First-principles data

Crystal & Space group & Case & observed & Method & Remark & Calculated energy band gap [eV] \\
\hline
BeCd$_3$Se$_2$Te$_2$ & Pmm2 & - & - & DFT (r2SCAN) & - & 1.13 \\
Pb$_4$Sb$_6$S$_{13}$ & P1 & - & - & HISS+SOC & - & 1.74 \\
ZnGeO3 & R32 & - & - & hybrid DFT (HSE06) & - & 3.69 \\
Ta$_5$Al & C2/m & - & - & hybrid DFT (HSE06) & - & 0.00 \\
Mo$_2$Ru & P$\bar{3}$m1 & - & - & DFT (r2SCAN) & - & 0.00 \\
LuVPO & Pmma & biaxially strained by +1% in the (100) plane & - & hybrid DFT (HSE06) & - & 1.20 \\
NaLaNiCuAs2 & P-6m2 & +0.8% biaxial strain in the (0001) plane & - & DFT (LDA) & - & 0.00 \\
Nb$_4$Mn$_4$Ni$_4$GaSi$_3$ & P$\bar{4}$3m & - & - & hybrid DFT (HSE06) & - & 0.00 \\
NaNCO & R3m & biaxially strained by -1.2% in the (0001) plane & - & hybrid DFT (HSE06) & - & 5.90 \\
MgCd$_5$S$_3$Te$_3$ & P3m1 & - & - & hybrid DFT (HSE06) & - & 0.97 \\
SrMg$_2$As$_2$O$_8$ & R$\bar{3}$ & - & - & mBEEF & - & 4.43 \\
Ba$_3$In$_2$O$_6$ & I4/mmm & biaxially strained by -0.8% in the (001) plane & unstrained Ba3In2O6 (tetragonal, I4/mmm): band gap = 2.8 eV (powder) & SCAN0 & - & 3.18 \\
ScV2B6 & P6/mmm & - & - & DFT (r2SCAN) & - & 0.00 \\
NaCrO$_2$ & C2/m & - & - & GW (G₀W₀@r2SCAN) & - & 4.48 \\
ZnSiP$_2$ & Pna2$_1$ & - & ZnSiP2 (chalcopyrite, I-42d): band gap = 2.1 eV (earlier experiments on single crystals) & hybrid DFT (HSE06) & - & 2.27 \\
MgTe & P4$_2$/mnm & +1% strain along the [100] axis, no transverse cell relaxation & unstrained MgTe (zincblende, F-43m): band gap = 3.4 eV (direct, low temperature) & hybrid DFT (HSE06) & doubtful: the k-points may have missed a band edge, or a crossing of bands & 3.25 \\
Hg$_2$MgTe$_3$ & P$\bar{3}$m1 & - & - & WC & - & 0.00 \\
ordered Nb$_2$MoSi$_{1.5}$Ge$_{0.5}$ & Amm2 & - & - & hybrid DFT (HSE06) & - & 0.00 \\
TiSnZrS$_6$ & P$\bar{3}$1c & keeping the TiSnPtS$_6$ lattice & - & MS-PBEl & - & 0.67 \\
SrAl$_2$HfO$_6$ & R32 & - & - & hybrid DFT (HSE06) & - & 5.30 \\
Bi2RuScO6 & P4/mmm & - & - & LDA+SOC & - & 0.00 \\
Au$_2$InBi & P4/mmm & - & - & DFT (r2SCAN) & - & 0.00 \\
Mg$_2$SnCdSe$_4$ & C2/m & biaxially strained by +1.5% in the (010) plane & - & hybrid DFT (HSE06) & - & 0.78 \\
Pb$_2$ZrSnO$_6$ & Pmm2 & under biaxial strain of +2% in the (001) plane, other dimensions fixed & - & evGW@r2SCAN & - & 3.68 \\
VW3Se5Te3 & P3m1 & - & - & TM & - & 0.00 \\
chalcopyrite CuAlTe$_2$ & - & -0.75% [001] uniaxial strain & unstrained CuAlTe2 (I-42d): band gap = 2.18 eV (single crystal, 80 K, absorption edge from transmission and reflection) & B3LYP & - & 2.52 \\
GeBi$_2$Se$_2$Te$_2$ & R$\bar{3}$m & at 2 gigapascals & - & r2SCAN+rVV10 & - & 0.00 \\
Al2SSe2 & Cc & +1% uniaxial strain along [001], other dimensions held & - & DD-RSH-CAM & - & 4.14 \\
AuAg$_2$Bi$_4$ & C2/m & - & - & DFT-PBEsol & - & 0.00 \\
cooperite (PtS) & - & biaxially strained by +0.75% in the (001) plane & unstrained PtS (P42/mmc): band gap = 0.64 eV (thermal gap) & GW (G₀W₀@PBE) & - & 1.14 \\
Zr$_4$Ti$_2$VBi & Amm2 & - & - & hybrid DFT (HSE06) & - & 0.00 \\
CsTaBr$_3$ & P6$_3$/mmc & keeping the CsTaCl$_3$ lattice & - & hybrid DFT (HSE06) & - & 0.00 \\